Simulation summary

formula & symmetry & case & measured & functional & volume per atom [Å³/atom] \\
\hline
hexagonal Al$_5$Rh$_2$ & P6$_3$/mmc & - & - & r²SCAN & 15.1 \\
NaBeAsO4 & I-4 & - & - & r2SCAN+rVV10 & 11.8 \\
orthorhombic GaO$_3$Tl & Pnma & spin polarization neglected & - & r2SCAN+U & 11.1 \\
tetragonal CeO$_8$PbV$_2$ & I$\bar{4}$m2 & - & - & r2SCAN+U+rVV10 & 14.4 \\
orthorhombic AuBaMg$_4$ & Pmma & - & - & r²SCAN & 27.1 \\
hexagonal Fe$_3$GaNb$_2$ & P6$_3$/mmc & - & - & r²SCAN & 13.9 \\
Bi2CuO4 & P4/ncc & - & volume 14.96 Å³/atom (30 K, diffraction) & r2SCAN+U+rVV10 & 14.8 \\
rhombohedral Co$_3$MnSi$_4$ & R3 & - & - & r²SCAN & 10.8 \\
Co4Zn3 & I4/mmm & - & - & r²SCAN & 11.9 \\
Ni2Zn11 & I-43m & - & volume 13.65 Å³/atom (diffraction) & r²SCAN & 13.2 \\
monoclinic Co$_5$Fe$_2$ & C2/m & - & - & r²SCAN & 11.2 \\
Hf4TiN5 & R-3m & - & - & r²SCAN & 11.2 \\
YPd2O4 & I41/a & - & - & r²SCAN & 11.8 \\
tetragonal BPSi$_2$ & I$\bar{4}$2d & - & - & r2SCANh & 15.1 \\
cubic Ge$_{13}$Rh$_4$Y$_3$ & Pm$\bar{3}$n & - & - & r²SCAN & 18.0 \\
orthorhombic O$_4$SnV & Cmmm & - & - & r²SCAN & 10.9 \\